DFT results

We ran DFT (PBEsol) on the La-Ir-Zn compound LaIr2Zn2 (space group I4/mmm) and found that its volume is 18.1 Å³ per atom.

We ran r2SCAN meta-GGA on BaCuZnGa (space group R3m) and found that its volume is 23.5 Å³ per atom.

When tungsten ditelluride (space group R3m) is calculated with r²SCAN+rVV10, the volume is 25.9 Å³ per atom.

We ran r2SCAN meta-GGA on lonsdaleite silicon (-0.5% uniaxial strain parallel to [0001]) and found that its energy relative to the unstrained cell is 0.345 meV/atom and its uniaxial stress, positive in tension is -1.101 GPa.

When TaB2 (space group Pmmn) is calculated with WC, the density of states within about 0.2 eV of the Fermi level is 0.482 states/eV per atom.

We ran r²SCAN+SOC on lanthanum cobalt phosphide (LaCoP) (space group I41md) ((001) biaxial strain, ε = +0.8%) and found that its density of states within about 0.2 eV of the Fermi level is 1.020 states/eV per atom, its energy relative to the unstrained cell is 1.455 meV/atom and its mean in-plane stress, positive in tension is 1.407 GPa.

We ran MACE-MPA-0 (machine-learned potential) on sodium indium iodide (NaIn2I3) (space group Immm) and found that its shear modulus (Hill average) is 4.58 GPa, its Young's modulus (Hill average) is 12.48 GPa, its Poisson's ratio (Hill average) is 0.362, its longitudinal speed of sound in a polycrystal is 2.232 km/s, its transverse speed of sound in a polycrystal is 1.037 km/s and its elastic Debye temperature is 100.7 K.

When barium cobalt fluoride (BaCo2F6) (space group P-31m) is calculated with DFT (PBEsol), the lowest optical phonon at the zone centre (negative if imaginary) is 74.41 cm⁻¹.

When CuAlSe2 (space group P42/m) is calculated with r2SCAN meta-GGA, the shear modulus (Hill average) is 6.94 GPa, the Young's modulus (Hill average) is 17.74 GPa, the elastic constant C11 is 19.66 GPa, the elastic constant C12 is 8.21 GPa and the elastic constant C13 is 4.66 GPa.

We ran r²SCAN+rVV10 on the Ta-Ni compound Ta3Ni (space group Pm-3n) (in the Ta3Pd lattice) and found that its density of states within about 0.2 eV of the Fermi level is 0.973 states/eV per atom and its largest spin moment on one atom is 0.000 μB.

We ran MACE-MPA-0 (machine-learned potential) on SrInB2O6 (space group R-3) and found that its volume is 13.1 Å³ per atom.

When Ga2Al5As2Sb5 (space group R3m) is calculated with DFT (PBEsol), the calculated smallest direct gap is 0.285 eV.

When calcium magnesium phosphide (CaMg2P2) (space group P-3m1) (-1.2% uniaxial strain parallel to [0001]) is calculated with HSE06 hybrid DFT, the calculated band gap is 2.04 eV.

We ran DFT (PBEsol) on barium tellurite (space group P21/m) and found that its volume is 18.1 Å³ per atom. As measured, BaTeO3 (P21/m) has a volume of 18.76 Å³/atom (diffraction).

We ran vdW-DF-C09 on the Zr-Mg compound Zr3Mg2 (space group R-3m) (in the Ti3Mg2 lattice) and found that its density of states within about 0.2 eV of the Fermi level is 1.104 states/eV per atom.

When the Mn-Pd compound MnPd5 (space group Cmmm) is calculated with DFT (PBEsol), the density of states within about 0.2 eV of the Fermi level is 1.158 states/eV per atom, the spin polarisation near the Fermi level is 13.13 % and the largest spin moment on one atom is 3.906 μB.

When TiPtCu2 (space group Cmcm) is calculated with r2SCAN meta-GGA, the volume is 13.5 Å³ per atom.

We ran GAM on silver titanium telluride (Ag4TiTe4) (space group I-42m) (remark: without LO-TO splitting) and found that its top optical phonon is 211 cm⁻¹.

We ran GFN1-xTB (tight binding) on Pb3GeSe4 (space group R-3m) and found that its volume is 24.2 Å³ per atom.

When Rb2GeF4Br2 (space group I4/mmm) ((100) biaxial strain, ε = +0.75%) is calculated with r2SCAN meta-GGA, the lowest optical phonon at the zone centre (negative if imaginary) is 33.31 cm⁻¹, the mean electronic relative permittivity is 2.248 and the long-wavelength refractive index (mean over directions) is 1.500.

When magnesium zinc oxide (MgZnO2) (space group P4/nmm) ((001) biaxial strain, ε = -3%) is calculated with DD-RSH-CAM, the calculated smallest direct gap is 6.201 eV. Experimentally, MgZnO2 (alloy, P63mc) has a band gap of 4.5 eV (film).

When ZnAlAsS (space group R3m) is calculated with r2SCAN meta-GGA, the energy of formation is -0.81 eV per atom.

We ran r2SCAN meta-GGA on Cs2La2ZnCdTe6 (space group Amm2) and found that its mean distance from Zn to its 4 nearest neighbours is 2.735 Å.

When the V-Zn compound V5Zn (space group Cmmm) (in the V5Au lattice) is calculated with r2SCAN meta-GGA, the calculated band gap is 0.00 eV.